DFT results

compound, symmetry, case, functional, average volume per atom [Å^3/atom], experiment
Na₃TaSe₄, I-42m, -, r²SCAN, 32.1, -
NbZr₂, P6/mmm, -, SOGGA, 20.1, -
HfZr₃Ge₂N₂, P3m1, -, MACE-MPA-0 (machine-learned potential), 15.8, -
K₃VO₄, I-42m, -, PET-MAD-S 1.6 (machine-learned potential), 20.1, volume = 17.82 Å³/atom (diffraction)
MoCuNi₂, Pmm2, -, GGA-PBEsol, 11.9, -
MgZrN₂, Pnma, -, r²SCAN, 13.3, -
Zr₂VSe₃Te₃, P3m1, -, rVV10, 27.1, -
VPt, P4/mmm, +4.5% biaxial strain in the (100) plane, OFR2, 14.9, unstrained VPt (P4/mmm): volume = 14.08 Å³/atom (diffraction)
orthorhombic SiS₂, -, -, r2SCAN+D4, 24.5, volume = 24.96 Å³/atom (diffraction)
Ru₃Ir, Pmm2, -, DFT-LDA, 13.3, -
HfTaMo₄, Cmmm, -, PET-MAD-S 1.6 (machine-learned potential), 16.9, -
Lu₃ScS₈, P1, -, r²SCAN, 21.1, -
YPt6B2, P6/mmm, -, r²SCAN, 16.3, -
Al₃B₂As₅, R3m, -2.4% biaxial strain in the (10-10) plane, PET-OMat-S (machine-learned potential), 19.0, -
TiIrAgCu, F-43m, -, r²SCAN, 14.6, -
Lu₂AsTe, R3m, -, SevenNet-0 (machine-learned potential), 25.7, -
HfOTe, P4/nmm, -, ωB97X, 20.4, -
InB₂AsSb₂, P3m1, -, HSE, 21.4, -
CdRhNiHg, F-43m, -, MACE-MPA-0 (machine-learned potential), 16.4, -
Hf₂ZrRh, P4/mmm, -, DFT-LDA, 18.6, -
NaK₂Br₃, I4/mmm, -, TM, 32.0, -
L12 HfPt3, Pm-3m, -, SG4, 15.7, HfPt3 (P63/mmc): volume = 15.83 Å³/atom (diffraction)
B₂NP, P-4m2, -, GGA-PBEsol, 8.6, -
LaAu₂Cd₂, I4/mmm, -, r²SCAN, 23.5, -